DFT results

Formula & Space group & Case & Functional & Remark & Result & measured \\
\hline
W2SSeTe2 & P3m1 & neutral Se vacancy, 24-atom cell, from the pure elements & optB88-vdW & doubtful: it includes the strain energy of another functional's geometry & defect formation enthalpy ΔH$_f$ 3.11 eV & - \\
BiSbGa$_2$Te$_6$ & P1, no. 1 & substitutional I impurity at the Te site ($\mathrm{I_{Te}}$) (site 4 of 6), 1 in 18 & PBE+D3(BJ) & - & calculated energy separation between the highest filled and lowest empty states 0.000 eV & - \\
NiZrSi$_2$ & Pmn2$_1$, no. 31 & (100) surface, 3.8 Å film & DFT-PBEsol & - & mean NN distance 2.401 Å; extent of the slab's atomic coordinates along the surface normal 2.285 Å; shortest nearest-neighbor distance 2.281 Å & - \\
Cd3SeTe2 & P3m1 & neutral Te vacancy (site 2 of 4), 36-atom cell & HSE06@PBE & - & calculated largest eigenvalue gap in the neighborhood of the Fermi level 0.995 eV; calculated energy separation between the highest filled and lowest empty states 0.995 eV & - \\
ZnMgO$_2$ & P3m1, no. 156 & neutral vacant Mg site ($\mathrm{Va_{Mg}}$) (site 3 of 4), 48-atom cell, from the pure elements & DFT-PBE & doubtful: it includes the strain energy of another functional's geometry & defect formation enthalpy ΔH$_f$ 8.53 eV & - \\
elemental silicon (Si) & C2/m, no. 12 & - & HSE06@PBE & - & calculated smallest direct gap 1.100 eV & Si (phase not stated): smallest direct gap = 3.4 eV (4.2 K, at the Γ point) \\
MoW$_2$TaSe$_8$ & Pmm2, no. 25 & neutral vacant Se site ($\mathrm{Va_{Se}}$) (site 3 of 4), 24-atom cell, from the pure elements & PET-OMat-S (machine-learned potential) & doubtful: it includes the strain energy of another functional's geometry & defect formation enthalpy ΔH$_f$ 2.60 eV & - \\
NbTaSc$_2$O$_8$ & Immm, no. 71 & (001) surface, 3.4 Å film & DFT-PBEsol & - & calculated band gap E$_g$ 2.15 eV & - \\
Pb$_3$SnSSe$_2$Te & Pmmm, no. 47 & neutral Te on the S site ($\mathrm{Te_{S}}$), 32-atom cell, from the pure elements & rSCAN & doubtful: it includes the strain energy of another functional's geometry & defect formation enthalpy ΔH$_f$ 0.94 eV & - \\
rock-salt GeC & Fm-3m & (001) surface, 10.9 Å film & DFT-PBEsol & - & surface formation energy 0.84 J/m2 & - \\
InAuTe$_2$ & R3m, no. 160 & (11$\bar{2}$0) surface, 6.8 Å film & DFT-PBE & doubtful: it includes the strain energy of another functional's geometry & surface formation energy 0.22 J/m2 & - \\
CoCl2 & P-3m1 & sheet, 2 layers & rev-vdW-DF2 & - & magnetic moment 1.00 Bohr magnetons per atom & - \\
In$_2$SeS & R3m, no. 160 & - & BLYP+D3(BJ) & - & formation enthalpy -0.65 eV/atom & - \\
BiSbS3 & P21/m & sheet, 2 layers & PBEsol+D3(BJ) & - & electron affinity (EA) 5.28 eV & - \\
VGeSi & F222, no. 22 & - & DFT-PBEsol & - & near-Fermi-level density of states (DOS, window half-width ≈ 0.2 eV) 0.623 states/eV per atom & - \\
Ga$_4$CaBaP$_4$ & P$\bar{3}$m1, no. 164 & (11$\bar{2}$0) surface, 5.9 Å film & DFT-PBE & - & vacuum work function 3.90 eV & - \\
TiPN3 & Amm2 & C substituting for N (next to 1 P), 1 in 18 & SevenNet-0 (machine-learned potential) & - & ΔE$_{sub}$ 2.69 eV & - \\
Nb$_2$LiO$_5$ & Pmmn, no. 59 & (010) surface, 12.1 Å film & DFT-r2SCAN & - & near-Fermi-level density of states (DOS, window half-width ≈ 0.2 eV) 0.226 states/eV per atom & - \\
Ir$_2$Co$_2$C & P4/mmm, no. 123 & - & DFT-PBE & - & formation enthalpy 0.37 eV/atom & - \\
Hf3ZrO8 & P1 & - & MACE-MPA-0+D3(BJ) (machine-learned potential) & - & cell volume per atom 11.2 Å^3/atom & - \\
MoW$_3$B$_8$ & P3m1, no. 156 & - & DFT-PBE & doubtful: it includes the strain energy of another functional's geometry & formation enthalpy -0.36 eV/atom & - \\
SnTiS$_4$ & P2/m, no. 10 & substitutional Bi impurity at the Ti site ($\mathrm{Bi_{Ti}}$), 1 in 4 & DFT-r2SCAN & - & near-Fermi-level density of states (DOS, window half-width ≈ 0.4 eV) 0.194 states/eV per atom & - \\
MoWNbSi$_6$ & Fmm2, no. 42 & neutral vacant Si site ($\mathrm{Va_{Si}}$) (next to 1 Mo, 1 Nb, 5 Si and 3 W), 27-atom cell, from the pure elements & PET-OMat-S (machine-learned potential) & - & defect formation enthalpy ΔH$_f$ 2.66 eV & - \\
zinc-blende GaAs & F-43m & (110) surface, 8.0 Å film & DFT-HSE06 & - & VBM depth below vacuum 5.36 eV & ionisation energy = 5.49 eV ((110) face, photothreshold) \\
VMnN & I41md & (110) surface, 7.0 Å film & DFT-PBE & - & near-Fermi-level density of states (DOS, window half-width ≈ 0.2 eV) 0.880 states/eV per atom; spin polarization near the Fermi level -12.66 % & - \\
NdRh2Si2 & I4/mmm & (100) surface, 6.1 Å film & DFT-PBEsol & 4f levels left out & calculated band gap E$_g$ 0.00 eV & - \\
zinc-blende aluminium antimonide & - & - & DFT-PBE & - & cell volume per atom 30.1 Å^3/atom & volume = 28.86 Å³/atom (diffraction) \\
SnZr$_2$GeO$_8$ & P2/m, no. 10 & - & rSCAN & doubtful: it includes the strain energy of another functional's geometry & formation enthalpy -2.78 eV/atom & - \\
ZrTiO4 & I-4m2 & (100) surface, 7.8 Å film & DFT-PBE & - & surface formation energy 0.59 J/m2 & - \\
ZnCdMg$_2$O$_4$ & P4/mmm, no. 123 & substitutional P impurity at the O site ($\mathrm{P_{O}}$) (next to 2 Cd and 4 Mg), 1 in 16 & DFT-r2SCAN & - & lattice parameter a 4.469 Å; c-axis lattice parameter 4.459 Å; avg. dopant–NN distance (6 neighbors) 2.388 Å; atomic volume change ΔΩ/Ω$_0$ 4.749 % & - \\
Ru$_2$CoPtAl$_4$(110) surface & P4/mmm & 6.3 Å film & DFT-r2SCAN & - & near-Fermi-level density of states (DOS, window half-width ≈ 0.2 eV) 0.555 states/eV per atom & - \\
niobium(IV) selenide (NbSe$_2$) & P6$_3$/mmc, no. 194 & isolated sheet, 3 layers & PBE+D3(BJ) & - & cleaving energy 0.66 J/m2 & - \\